Simulation summary

r²SCAN run on C15b Laves phase CaMgNi₄ finished: near-Fermi-level density of states (DOS, window half-width ≈ 0.2 eV) = 1.038 states/eV per atom
BEEF-vdW run on monoclinic AuOF (space group C2/m) finished: near-Fermi-level density of states (DOS, window half-width ≈ 0.2 eV) = 0.773 states/eV per atom
rSCAN run on tetragonal InAg₂Sb (space group P4/mmm) finished: near-Fermi-level density of states (DOS, window half-width ≈ 0.2 eV) = 0.429 states/eV per atom, avg. Fermi velocity vF = 9.130 10⁵ m/s
WC run on AlB2-type chromium diboride finished: near-Fermi-level density of states (DOS, window half-width ≈ 0.2 eV) = 0.803 states/eV per atom, avg. Fermi velocity vF = 2.703 10⁵ m/s, spin polarization near the Fermi level = 52.40 %, maximum local spin moment = 0.802 Bohr magnetons; vs expt.: ordered moment 0.5 μB (for Cr, in a cycloidal order, by neutron scattering, on a very thin sample)
HSE06 run on hexagonal GdZnSi (space group P6̄m2) finished: near-Fermi-level density of states (DOS, window half-width ≈ 0.2 eV) = 0.332 states/eV per atom, spin polarization near the Fermi level = -8.41 %, maximum local spin moment = 7.148 Bohr magnetons
SCAN run on monoclinic Au₂Ag₃ (space group P2/m) (remark: doubtful: the k-mesh, or the interpolation on it, may be too coarse) finished: near-Fermi-level density of states (DOS, window half-width ≈ 0.2 eV) = 0.240 states/eV per atom
r²SCAN run on rhombohedral Cr₅Ga₂C₃ (space group R3̄m), P = 8 GPa finished: near-Fermi-level density of states (DOS, window half-width ≈ 0.2 eV) = 0.877 states/eV per atom
r²SCAN run on tetragonal Hf₅Fe₄Cu (space group P4/mmm) finished: near-Fermi-level density of states (DOS, window half-width ≈ 0.2 eV) = 0.334 states/eV per atom
GGA-PBEsol run on tetragonal Hf₅Bi₄ (space group I4/m) finished: near-Fermi-level density of states (DOS, window half-width ≈ 0.2 eV) = 0.997 states/eV per atom
HSE06 run on cubic La₃CoO (space group Pm3̄m) finished: near-Fermi-level density of states (DOS, window half-width ≈ 0.2 eV) = 0.673 states/eV per atom, spin polarization near the Fermi level = -10.83 %, maximum local spin moment = 2.069 Bohr magnetons
r²SCAN run on orthorhombic Ta₂W₆NbCr (space group Amm2) finished: near-Fermi-level density of states (DOS, window half-width ≈ 0.2 eV) = 0.442 states/eV per atom
LDA run on cubic HfIrSn (space group F4̄3m) finished: near-Fermi-level density of states (DOS, window half-width ≈ 0.2 eV) = 1.359 states/eV per atom, avg. Fermi velocity vF = 2.550 10⁵ m/s